{"compound": "K3NaSn3Se8", "space_group": "P4/nbm, no. 125", "method": "DFT-HSE06", "length of lattice vector a [angstrom]": 8.315, "c-axis lattice parameter [angstrom]": 13.815}
{"compound": "half-Heusler LuPtBi", "space_group": "F-43m, no. 216", "expt.": "a = 6.578 Å (single crystal, X-ray diffraction)", "method": "BLYP", "length of lattice vector a [angstrom]": 6.799}
{"compound": "zinc-blende gallium(III) phosphide", "expt.": "a = 5.451 Å (cubic, 300 K)", "method": "vdW-DF-cx", "length of lattice vector a [angstrom]": 5.457}
{"compound": "anti-CdCl2-type yttrium hypocarbide", "expt.": "a = 3.616, c = 17.965 Å", "method": "HSE06+D3", "length of lattice vector a [angstrom]": 3.565, "c-axis lattice parameter [angstrom]": 17.991}
{"compound": "CABB double perovskite", "expt.": "a = 11.271 Å", "method": "revPBE+D3", "length of lattice vector a [angstrom]": 11.363}
{"compound": "thallium selenide iodide", "space_group": "P4/mnc, no. 128", "expt.": "a = 9.178, c = 9.675 Å (diffraction)", "method": "revTPSS", "length of lattice vector a [angstrom]": 9.215, "c-axis lattice parameter [angstrom]": 9.779}
{"compound": "beta′-MgAg", "expt.": "a = 3.305 Å (CsCl type (B2))", "method": "revTPSS", "length of lattice vector a [angstrom]": 3.291}
{"compound": "Ba6Al4(B6O13)(B6O14)(BO3)2", "space_group": "P-1, no. 2", "method": "DFT-PBEsol", "length of lattice vector a [angstrom]": 7.023, "length of lattice vector b [angstrom]": 13.878, "c-axis lattice parameter [angstrom]": 14.675, "unit cell angle ∠(b, c) [°]": 86.44, "β [°]": 89.20, "unit cell angle ∠(a, b) [°]": 83.67}
{"compound": "tetragonal CsAuCl3 perovskite", "space_group": "I4/mmm", "expt.": "a = 7.495, c = 10.88 Å (tetragonal distorted perovskite, powder X-ray diffraction)", "method": "DFT-r2SCAN", "length of lattice vector a [angstrom]": 7.456, "c-axis lattice parameter [angstrom]": 10.979}
{"compound": "CsCl-type YRh", "expt.": "a = 3.41 Å (CsCl type, 298 K)", "method": "r2SCAN+D3", "length of lattice vector a [angstrom]": 3.397}
{"compound": "KYbSiS4", "space_group": "P21", "expt.": "a = 6.316, b = 6.557, c = 8.571 Å (single crystal, 298 K, single-crystal X-ray diffraction, on the paper's own axes)", "method": "BEEF-vdW", "length of lattice vector a [angstrom]": 6.538, "length of lattice vector b [angstrom]": 6.688, "c-axis lattice parameter [angstrom]": 8.673, "β [°]": 107.41}
{"compound": "Na2SrGeS4", "space_group": "R3c", "expt.": "a = 23.543, c = 6.946 Å (296 K, diffraction)", "method": "optB88-vdW", "length of lattice vector a [angstrom]": 23.575, "c-axis lattice parameter [angstrom]": 6.958}
{"compound": "alunite (KAl3(SO4)2(OH)6)", "expt.": "a = 6.982, c = 17.32 Å (alunite)", "method": "BLYP", "length of lattice vector a [angstrom]": 7.117, "c-axis lattice parameter [angstrom]": 18.109}
{"compound": "K3Ta2AsSe11", "space_group": "Cc, no. 9", "method": "r2SCAN+D4", "length of lattice vector a [angstrom]": 14.966, "length of lattice vector b [angstrom]": 12.985, "c-axis lattice parameter [angstrom]": 9.985, "β [°]": 100.49}
{"compound": "TiAu2", "space_group": "I4/mmm", "expt.": "a = 3.419, c = 8.514 Å (C11b)", "method": "DFT (LDA)", "length of lattice vector a [angstrom]": 3.387, "c-axis lattice parameter [angstrom]": 8.372}
{"compound": "ThCr2Si2-type LaPd2As2", "method": "r2SCAN+rVV10", "length of lattice vector a [angstrom]": 4.313, "c-axis lattice parameter [angstrom]": 10.390}